Computed values

* InAl3P4 [P-43m, No. 215], +1% equibiaxial strain in (001), other strain components zero: GFN1-xTB (tight binding) strain energy Es 2.130 meV atom⁻¹, avg. in-plane stress (+ = tension) 1.466 GPa
* FeW [Cmmm, No. 65], (001) plane strained biaxially by -3.6%: PBEsol near-Fermi-level density of states (DOS, window half-width ≈ 0.4 eV) 0.788 states/eV per atom, maximum atom-resolved spin moment 1.905 μ_B, strain energy Es 64.45 meV atom⁻¹, avg. in-plane stress (+ = tension) -23.06 GPa
* Ni3Pd2PtCo2 [Pmm2, No. 25]: EAM (force field) isotropic shear modulus μ (Hill approximation) 57.84 GPa, Hill-averaged Young's modulus 157.0 GPa, νH 0.357, polycrystalline P-wave velocity 4.709 km/s, transverse elastic wave velocity in the polycrystal 2.221 km/s, Debye temperature from elastic wave velocities 321.3 K
* YInO3 [P3m1, No. 156]: WC electron effective mass 0.30 mₑ
* Ge3C [P3m1, No. 156]: PET-OMAD-S (machine-learned potential) (remark: without LO-TO splitting) highest optical phonon frequency at Γ 648 cm^-1
* Ruddlesden–Popper Ti2Sr3O7 [I4/mmm, No. 139]: LAK directionally averaged hole effective mass (harmonic mean) 1.441 mₑ
* Ta2MnKO7 [Pmc21, No. 26]: PBE+U lattice constant a 11.06 Å, b lattice parameter 5.094 Å, unit cell dimension c 5.336 Å
* inverse Heusler CoMn2Ge [F-43m, No. 216], [001] axis strained uniaxially by +1%: SCAN (remark: doubtful) magnetic moment 0.75 μB per atom; vs experimental value: unstrained CoMn2Ge (F-43m): saturation moment per atom = 0.7475 μB (polycrystal, 5 K, SQUID)
* WMoS4, sheet, -1.5% biaxial strain in its plane: HSE06@PBE calculated band gap 2.39 eV
* B6N5Sb [P-6m2, No. 187]: LDA near-Fermi-level density of states (DOS, window half-width ≈ 0.4 eV) 0.091 states/eV per atom
* alpha-tantalum hemicarbide, under an applied pressure of 15 GPa: PBE lattice constant a 3.069 Å, unit cell dimension c 4.880 Å, density 15.59 g cm⁻³, mean nearest-neighbour distance 2.167 Å, min. Ta–1NN distance 2.167 Å, d_max from Ta to its first coordination shell 2.167 Å; vs experimental value: Ta2C (P-3m1) at ambient pressure: density = 15 g/cm³; Ta2C (β, hexagonal, P-3m1) at ambient pressure: a = 3.103, c = 4.938 Å
* Zr3HfO8 [C2/c]: SevenNet-l3i5 (machine-learned potential) formation enthalpy -3.35 eV per atom
* ScGaN2 [P3m1]: MACE-MPA-0 (machine-learned potential) average volume per atom 13.1 Å³ per atom
* hexagonal vanadium disilicide, [11-20] axis strained uniaxially by -1.6%: r2SCAN average volume per atom 12.4 Å³ per atom; vs experimental value: unstrained VSi2 (P6422): volume = 12.82 Å³/atom (diffraction)
* PdNiAuGe [P3m1, No. 156]: LDA near-Fermi-level density of states (DOS, window half-width ≈ 0.2 eV) 0.616 states/eV per atom
* RuIr [P4/mmm], +1.5% shear strain between [001] and [110]: PBE calculated band gap 0.00 eV
* IGZO [R3m, No. 160], (0001) plane strained biaxially by +2%: PBE average volume per atom 12.4 Å³ per atom
* Pb3S2Se [P-3m1, No. 164]: PBE lowest zone-center optical phonon frequency (negative if imaginary) 40.93 cm^-1
* Cr2NbMoN4 [P3m1]: rSCAN near-Fermi-level density of states (DOS, window half-width ≈ 0.2 eV) 0.493 states/eV per atom
* HfSiN2O [Cc, No. 9]: MACE-MPA-0 (machine-learned potential) lowest zone-center optical phonon frequency (negative if imaginary) 112.2 cm^-1
* aluminum tantalate [I-4m2, No. 119]: PBE elastic stiffness c33 217.0 GPa, elastic stiffness c44 59.10 GPa
* Nb2LiKO6 [R3m, No. 160]: PET-OMat-S (machine-learned potential) average volume per atom 17.3 Å³ per atom
* Al2LuLaO6 [P4/mmm, No. 123]: HSE06@PBE calculated band gap 4.94 eV
* As3GaN4 [P3m1, No. 156]: PBEsol density 4.508 g cm⁻³, mean nearest-neighbour distance 1.944 Å, lattice constant a 3.046 Å, unit cell dimension c 16.07 Å, mean distance between the arsenic site and the 4 closest atoms 2.259 Å
* LaYTe3 [P3m1]: HSE06@PBE calculated band gap 1.31 eV
* TaHfCSi [R3m, No. 160]: PBEsol density 11.48 g cm⁻³, mean nearest-neighbour distance 2.331 Å, lattice constant a 3.161 Å, unit cell dimension c 20.03 Å, mean distance between the tantalum site and the 3 closest atoms 2.181 Å
* PbH2GeO4 [I-42d, No. 122]: SevenNet-l3i5 (machine-learned potential) average volume per atom 12.1 Å³ per atom
* SnGe3Si2N8 [Pm, No. 6]: PBEsol lattice constant a 7.944 Å, b lattice parameter 3.077 Å, unit cell dimension c 8.071 Å, density 4.871 g cm⁻³, mean nearest-neighbour distance 1.802 Å, β (conventional cell) 119.3 degrees
* Ni5Ir3Ge2Si6 [Pm, No. 6]: PBEsol (remark: doubtful: it includes the strain energy of another functional's geometry) formation enthalpy -0.55 eV per atom
* NaSb2NbO6 [P4mm, No. 99]: PBE+D3(BJ) average volume per atom 14.4 Å³ per atom
* FeScGe [P-62m, No. 189]: LDA near-Fermi-level density of states (DOS, window half-width ≈ 0.2 eV) 1.089 states/eV per atom, spin polarization near the Fermi level -53.92 %, maximum atom-resolved spin moment 1.876 μ_B; vs experimental value: ordered moment = 0.53 μB (for Fe, at 4 K, by neutron diffraction, on a single crystal)
* PbHfMgSrO6 [Pmm2, No. 25]: PBE directionally averaged hole effective mass (harmonic mean) 2.002 mₑ